Computed values

## PbCuPt2O6 in Cmmm, #65
LDA results
magnetic moment: 0.00 μB/atom

## Ag3Mn3VS8 in R-3m, #166, on the lattice of Ag3Mn3VSe8
HLE17 results
magnetic moment: 0.87 μB/atom

## TaFe6Cd in P4/mmm, #123, on the lattice of TaFe6Ga
WC results
magnetic moment: 1.46 μB/atom

## SrCuCrS3 in P21/m, #11, spins parallel
LDA (VWN)+U results
magnetic moment: 0.50 μB/atom

## Sc2MnTeO8 in Cmmm, #65, spins ferromagnetic
HSE06 results
magnetic moment: 0.25 μB/atom

## NaMnBi in P4/nmm
r²SCAN results
magnetic moment: 0.00 μB/atom

## Y3CoAlS7 in P63
PBEsol results
magnetic moment: 0.08 μB/atom

## FeCo2Ni in I-4m2, #119, +1.6% biaxial strain in the (001) plane
HISS results
remark: doubtful: the cells may be in different spin or electronic states, so their differences needn't come from the stated change
magnetic moment: 1.99 μB/atom

## NpPd2Si2 in I4/mmm, #139, +1.2% biaxial strain in the (110) plane
PBEsol+SOC results
remark: not the ground state
magnetic moment: 0.66 μB/atom

## MnRhBi3 in Cmmm, #65
r²SCAN results
magnetic moment: 0.85 μB/atom

## ZrMnIr in Imma, #74, +1.5% biaxial strain in the (001) plane
LDA results
magnetic moment: 0.00 μB/atom

## Rh5Ni2 in I4/mmm, #139, at 4 GPa
PBEsol results
magnetic moment: 0.07 μB/atom

## Co5PdGe3 in Amm2
PBEsol results
magnetic moment: 0.47 μB/atom

## Co2P2O7 in P21/c
r²SCAN results
magnetic moment: 0.55 μB/atom

## spinel GeFe2O4, -2% biaxial strain in the (111) plane
PBEsol results
magnetic moment: 1.14 μB/atom

## 1:2 ordered perovskite Ba3NiNb2O9, -1.5% uniaxial strain along [11-20]
HSE06 results
magnetic moment: 0.13 μB/atom
lab value: unstrained Ba3NiNb2O9 (P-3m1): saturation moment per atom 0.1467 μB (polycrystal, in a saturating field, 1.4 K, high-field DC magnetization)